Simulation summary

With DFT-PBEsol, we obtain for CaMgAu<sub>2</sub> in P4/mmm, tetragonal a frequency of the lowest Γ-point optical mode (negative values denote imaginary frequencies) of 62.59 cm^-1.
With DFT-r2SCAN, we obtain for KHI<sub>2</sub> in I4/mcm, tetragonal a unit-cell edge length a of 8.044 Å, a lattice constant c of 8.648 Å, a density of 3.489 g/cm³, an average nearest-neighbor distance of 2.357 Å, a distance from potassium to the closest atom in its first coordination shell of 3.692 Å and a maximum distance from K to its first-shell neighbors of 3.692 Å.
With DFT-r2SCAN, we obtain for MgCuInSn in P3m1, trigonal a ρλ figure of merit for c-axis transport of 17.84 10⁻¹⁶ Ω m².
With r2SCAN+rVV10, we obtain for Ba<sub>4</sub>SiGeO<sub>4</sub>Se<sub>4</sub> in Pm, monoclinic a formation energy from the elements of -2.34 eV atom⁻¹.
With DFT-HSE06, we obtain for L12-ordered CrPt<sub>3</sub> a net spin moment of 0.66 μ_B/atom. Measurements on CrPt3 (Pm-3m) find a net moment of 0.63 μB/atom (from the magnetisation, on an annealed alloy).
Calculations on Zr3Ru in Immm with DFT-r2SCAN yield a density of states within about 0.2 eV of the Fermi energy of 0.923 states/eV per atom and an avg. Fermi velocity v<sub>F</sub> of 3.392 10⁵ m/s.
With DFT-PBEsol, we obtain for HfCo2B2 in I4/mmm a resistivity–mean free path product in the basal plane of 12.48 10⁻¹⁶ Ω m², a ρλ figure of merit for c-axis transport of 6.161 10⁻¹⁶ Ω m², a VRH Poisson's ratio of 0.226, a longitudinal sound speed in the polycrystalline material of 6.886 km s⁻¹, a transverse elastic wave velocity in the polycrystal of 4.096 km s⁻¹ and a Debye temperature from elastic constants of 628.9 K.
With DFT-PBEsol, we obtain for TiPd<sub>3</sub>Zn<sub>2</sub> in P4/mmm, tetragonal a net spin moment of 0.05 μ_B/atom.